{"compound": "HfSn3S4Se4", "space_group": "P3m1", "method": "HSE06+D3(BJ)", "V/N [Å3/atom]": 23.2}
{"compound": "Zn4SSe3", "space_group": "R3m", "method": "DFT (PBEsol)", "V/N [Å3/atom]": 21.5}
{"compound": "RhCo7", "space_group": "Fm-3m", "method": "hybrid DFT (HSE06)", "V/N [Å3/atom]": 11.8}
{"compound": "AlPOTeSe2", "space_group": "P1", "method": "DFT (PBEsol)", "V/N [Å3/atom]": 24.8}
{"compound": "Ti3MoNi2", "space_group": "P4/mmm", "method": "DFT (r2SCAN)", "V/N [Å3/atom]": 14.2}
{"compound": "SrAuCuSi2", "space_group": "F222", "method": "vdW-DF3-opt2", "V/N [Å3/atom]": 18.5}
{"compound": "KNbO3", "space_group": "P4mm", "lab value": "volume = 12.98 Å³/atom (diffraction)", "method": "r2SCAN+rVV10", "V/N [Å3/atom]": 12.8}
{"compound": "NbWSe4", "space_group": "P2/m", "method": "rVV10", "V/N [Å3/atom]": 22.2}
{"compound": "ZrSe", "space_group": "P6_3/mmc", "method": "DFT (r2SCAN)", "V/N [Å3/atom]": 20.0}
{"compound": "Cu2Si", "space_group": "Cmcm", "method": "PET-MAD-S 1.6 (machine-learned potential)", "V/N [Å3/atom]": 11.9}
{"compound": "CuAg", "space_group": "Pmmn", "method": "DFT (r2SCAN)", "V/N [Å3/atom]": 14.6}
{"compound": "Ba2SrMgS4", "space_group": "Cmmm", "method": "DFT (LDA)", "V/N [Å3/atom]": 26.9}
{"compound": "ZrCu2Ge2", "space_group": "Fmmm", "method": "MACE-MPA-0 (machine-learned potential)", "V/N [Å3/atom]": 15.6}
{"compound": "GeSi5N8", "space_group": "F-43m", "method": "PET-OMat-S (machine-learned potential)", "V/N [Å3/atom]": 8.7}
{"compound": "MgAg5", "space_group": "F-43m", "method": "HISS", "V/N [Å3/atom]": 19.4}
{"compound": "Ca2Rh3Ni", "space_group": "R-3m", "system": "[1-100] axis strained uniaxially by +1%", "method": "DFT (PBEsol)", "V/N [Å3/atom]": 16.6}
{"compound": "galena (lead monosulfide)", "space_group": "Fm-3m", "system": "[110] axis strained uniaxially by +1%", "lab value": "unstrained PbS (Fm-3m): volume = 26.15 Å³/atom (diffraction)", "method": "MACE-MPA-0 (machine-learned potential)", "V/N [Å3/atom]": 27.3}
{"compound": "Ni2CuAl", "space_group": "I4/mmm", "system": "+0.5% biaxial strain in the (001) plane", "method": "DFT (PBEsol)", "V/N [Å3/atom]": 11.2}
{"compound": "CuGaC4N4", "space_group": "P-43m", "system": "+1.5% uniaxial strain along [111]", "method": "DFT (PBEsol)", "V/N [Å3/atom]": 19.5}
{"compound": "Mg3BN3 (magnesium boronitride)", "space_group": "P6_3/mmc", "system": "+0.75% equibiaxial strain in (0001)", "lab value": "unstrained Mg3BN3 (P63/mmc): volume = 12.46 Å³/atom (diffraction)", "method": "hybrid DFT (HSE06)", "V/N [Å3/atom]": 12.5}
{"compound": "Ga3BP4", "space_group": "P-4m2", "method": "PET-MAD-S 1.6+D3(BJ) (machine-learned potential)", "V/N [Å3/atom]": 17.6}
{"compound": "YZrCu2Sn2", "space_group": "P-6m2", "method": "DFT (r2SCAN)", "V/N [Å3/atom]": 20.3}
{"compound": "SiGe", "space_group": "Pmma", "method": "GFN1-xTB (tight binding)", "V/N [Å3/atom]": 23.1}
{"compound": "BeZnSnPbP4", "space_group": "I-4", "method": "HISS", "V/N [Å3/atom]": 21.4}